## (010)-oriented TiNiSi-type MnCoSi surface, thickness t = 7.2 Å
DFT (LDA) results
calculated E_gap: 0.00 eV

## CdHgZn2S4 (Cm), (010) surface, 5.9 Å film
DFT-PBEsol results
calculated E_gap: 2.01 eV

## (101)-oriented CsFe2As2 surface (I4/mmm), thickness t = 3.6 Å
DFT (r2SCAN) results
calculated E_gap: 0.00 eV
observed: bulk CsFe2As2 (122-type iron pnictide, I4/mmm): band gap = 0 eV (metallic, no gap)

## (11-20)-oriented hexagonal close-packed rhenium surface, thickness t = 9.7 Å
WC results
calculated E_gap: 0.00 eV
observed: bulk Re (P63/mmc): band gap = 0 eV (a metal, no gap)

## Be3Zn3S4Se2 (Cm), (010) surface, 5.6 Å film
DFT-PBE results
calculated E_gap: 2.33 eV

## Ga2SeS (R3m), two-dimensional crystal, 1 layer thick
GLLB-SC results
calculated E_gap: 3.61 eV

## Ta2O5 (tantalum(V) oxide) (Pmmn), (010) facet, thickness t = 13.1 Å
DFT-PBEsol results
calculated E_gap: 0.81 eV
observed: bulk Ta2O5 (phase not stated): band gap = 4.0 eV (approximate)

## In2Sb2SeTe5 (P1)
PBEsol+D3(BJ) results
remark: doubtful: the gap is so narrow that the bands may be crossed or inverted
calculated E_gap: 0.07 eV